Hf2ZrC2N (space group I4mm, tetragonal)
functional: PET-OMAD-S (machine-learned potential)
remark: without LO-TO splitting
highest optical phonon frequency at Γ: 615 cm⁻¹

wurtzite InN (space group P63mc), at 15 GPa
functional: PBEsol
elastic tensor component C44: 41.59 GPa
Poisson's ratio (Voigt–Reuss–Hill average): 0.395
longitudinal sound velocity v_l (polycrystalline): 5.870 km/s
v_t (polycrystal): 2.448 km/s
Debye temperature Θ_D from the average sound velocity: 341.5 K
experiment: InN (P63mc): C44 = 55 GPa (film, grazing-incidence inelastic x-ray scattering); InN (P63mc) at ambient pressure: Debye temperature = 660 K (calorimetric, fit over narrow temperature range, heat capacity Debye fit)

zinc-blende AlP (space group F-43m, cubic)
functional: PBE
V/N: 20.9 Å3/atom

B2NP (space group P-4m2, tetragonal)
functional: GFN1-xTB (tight binding)
orientationally averaged effective hole mass (harmonic average): 0.403 m0
Voigt–Reuss–Hill shear modulus: 190.8 GPa
VRH Young's modulus: 450.6 GPa
elastic tensor component C11: 512.4 GPa
elastic tensor component C12: 48.36 GPa

hexagonal CdS, pressure: 1.5 GPa
functional: LDA
orientationally averaged effective hole mass (harmonic average): 0.300 m0
experiment: CdS (P63mc) at ambient pressure: hole mass = 0.8 m_e (300 K)

TiTaWAl5 (space group P4/mmm, tetragonal)
functional: r2SCAN
calculated density: 7.218 g/cc
average nearest-neighbor distance ⟨d_NN⟩: 2.765 Å
a-axis lattice constant: 3.910 Å
lattice parameter c: 8.241 Å
mean distance d_avg of the 12 nearest atoms from the W site: 2.813 Å

ordered Si0.5Ge0.5 (space group P-6m2, hexagonal)
functional: PBEsol
K_0: 81 GPa

W2IrCu (space group Pmm2, orthorhombic)
functional: PBEsol
N(E) within ~0.2 eV of E_F: 0.644 states/eV per atom
Fermi-surface average of v_F: 4.004 10⁵ m/s
Voigt–Reuss–Hill shear modulus: 121.5 GPa
VRH Young's modulus: 322.1 GPa
polarization-averaged intraband plasma energy: 4.962 eV
direction-averaged ρλ: 9.733 10⁻¹⁶ Ω m²

InAlN2 (space group R3m), +1.6% biaxial strain in the (0001) plane
functional: WC
calculated E_gap: 0.83 eV
experiment: Al0.5In0.5N (alloy, wurtzite, P63mc): optical gap = 2.56 eV (film, sputtered on sapphire, degenerate n-type 10^20-10^21 cm-3, Burstein-Moss shifted)

YAgO2 (space group P63/mmc)
functional: LDA
Voigt–Reuss–Hill shear modulus: 30.64 GPa
VRH Young's modulus: 85.15 GPa
elastic tensor component C11: 190.3 GPa
elastic tensor component C12: 70.89 GPa
elastic tensor component C13: 92.99 GPa

calcite-type ZnCO3
functional: MACE-MPA-0+D3(BJ) (machine-learned potential)
formation energy: -1.61 eV/atom
experiment: formation enthalpy = -812.78 kJ/mol (298.15 K)

CaPb (space group P4/mmm, tetragonal)
functional: PBEsol
V/N: 28.7 Å3/atom

cubic BP, (110) biaxial strain, ε = +1.5%
functional: PBEsol on HSE06 bands+SOC
direction-averaged μ_e at room temperature: 1549 cm² V⁻¹ s⁻¹
average electron mobility in the strained plane at room temperature: 1697 cm² V⁻¹ s⁻¹
electron drift mobility at room temperature, perpendicular to the strain plane: 1253 cm² V⁻¹ s⁻¹
300 K hole mobility μ_p, avg. over crystal directions: 3094 cm² V⁻¹ s⁻¹
in-plane averaged hole mobility μ_h (strained plane, T = 300 K): 1899 cm² V⁻¹ s⁻¹
hole drift mobility perpendicular to the plane of strain (T = 300 K): 5484 cm² V⁻¹ s⁻¹
experiment: unstrained BP (F-43m): hole mobility = 500 cm²/(V s) (300 K, drift mobility, purest material); unstrained BP (zincblende, F-43m): electron mobility = 120 cm²/(V s)

ordered Ta0.5Nb0.5C (space group P-3m1, trigonal)
functional: r2SCAN
N(E) within ~0.2 eV of E_F: 0.396 states/eV per atom
Fermi-surface average of v_F: 4.598 10⁵ m/s

face-centered cubic Pt, under uniaxial strain of +1.5% in the [110] direction
functional: MACE-MPA-0 (machine-learned potential)
strain energy: 1.303 meV/atom
axial stress under uniaxial loading (tensile positive): 1.632 GPa

LiIrAl2 (space group Fm-3m)
functional: PBEsol
remark: without LO-TO splitting
highest optical phonon frequency at Γ: 447 cm⁻¹

LaZn (space group Pm-3m)
functional: PBEsol
elastic tensor component C44: 39.79 GPa
Poisson's ratio (Voigt–Reuss–Hill average): 0.281
longitudinal sound velocity v_l (polycrystalline): 3.642 km/s
v_t (polycrystal): 2.008 km/s
Debye temperature Θ_D from the average sound velocity: 227.6 K

Ta2ZrC3 (space group I4/mmm)
functional: PBEsol
N(E) within ~0.2 eV of E_F: 0.298 states/eV per atom
Voigt–Reuss–Hill shear modulus: 212.8 GPa
VRH Young's modulus: 518.4 GPa
elastic tensor component C11: 575.9 GPa
elastic tensor component C12: 221.4 GPa
elastic tensor component C13: 115.4 GPa

ordered Ba0.5Sr0.5F2 (space group P4/mmm, tetragonal)
functional: LDA (VWN)
remark: doubtful: it includes the strain energy of another functional's geometry
E_mix (ref. SrF2 and BaF2, both Fm-3m): 15.34 meV/atom

face-centered cubic Au, (001) biaxial strain, ε = -2%
functional: r2SCAN
N(E) within ~0.2 eV of E_F: 0.268 states/eV per atom
Fermi-surface average of v_F: 14.33 10⁵ m/s
polarization-averaged intraband plasma energy: 9.211 eV
free-carrier plasma energy in the ab plane: 9.206 eV
unscreened plasma frequency along c: 9.223 eV
direction-averaged ρλ: 8.427 10⁻¹⁶ Ω m²
experiment: unstrained Au (Fm-3m): plasma energy = 8.83 eV (optical constants), plasma energy = 9 eV (approximate, Drude plasma energy), plasma energy = 9.01 eV (unscreened Drude value)

Ru2CuAl (space group I-4m2, tetragonal)
functional: PBEsol
formation energy: -0.08 eV/atom

Ta (space group Im-3m, cubic), (001) biaxial strain, ε = +1%
functional: r2SCAN
N(E) within ~0.2 eV of E_F: 1.268 states/eV per atom
Fermi-surface average of v_F: 6.086 10⁵ m/s
polarization-averaged intraband plasma energy: 8.745 eV
free-carrier plasma energy in the ab plane: 8.651 eV
unscreened plasma frequency along c: 8.930 eV
direction-averaged ρλ: 4.383 10⁻¹⁶ Ω m²
experiment: unstrained Ta (Im-3m): plasma energy = 7.2 eV (295 K, Drude fit)

Heusler MgNi2In
functional: PBEsol
calculated density: 7.512 g/cc
average nearest-neighbor distance ⟨d_NN⟩: 2.641 Å
a-axis lattice constant: 6.098 Å
mean distance d_avg of the 8 nearest atoms from the Mg site: 2.641 Å
experiment: a = 6.167 Å (Cu2MnAl type)

AlB2N2P (space group I-4m2, tetragonal), (001) biaxial strain, ε = +1.2%
functional: LDA
V/N: 9.3 Å3/atom

ordered Mg0.5Zn0.5O (space group R3m, rhombohedral), under uniaxial strain of +1.5% in the [11-20] direction
functional: GLLB-SC
calculated minimum direct band gap: 3.805 eV
experiment: Mg0.5Zn0.5O (alloy, P63mc): band gap = 4.5 eV (film)

TiAgIr2 (space group P4/mmm, tetragonal), at the lattice parameters of TiAgAl2
functional: PBE
remark: without LO-TO splitting
highest optical phonon frequency at Γ: 182 cm⁻¹

ordered Hf0.5Zr0.5TiN (space group Amm2, orthorhombic)
functional: PBEsol
K_0: 206 GPa

ilmenite-type MgSnO3 (space group R-3)
functional: HSE06@PBE
calculated minimum direct band gap: 4.583 eV

TiPdSi (space group P4/nmm, tetragonal)
functional: MACE-MPA-0 (machine-learned potential)
remark: without LO-TO splitting
highest optical phonon frequency at Γ: 355 cm⁻¹

AgGaSn (space group R3m, rhombohedral)
functional: PET-MAD-S 1.6 (machine-learned potential)
remark: without LO-TO splitting
highest optical phonon frequency at Γ: 159 cm⁻¹

Al3SbAs2 (space group I-4m2, tetragonal)
functional: PBEsol+D3
orientationally averaged effective hole mass (harmonic average): 0.210 m0

AlH3 (space group R-3c, rhombohedral), (0001) biaxial strain, ε = +1.5%
functional: GW (G₀W₀@PBE)
calculated E_gap: 4.47 eV
experiment: unstrained AlH3 (R-3c): optical gap = 3.72 eV (powder, UV-vis diffuse reflectance absorption edge)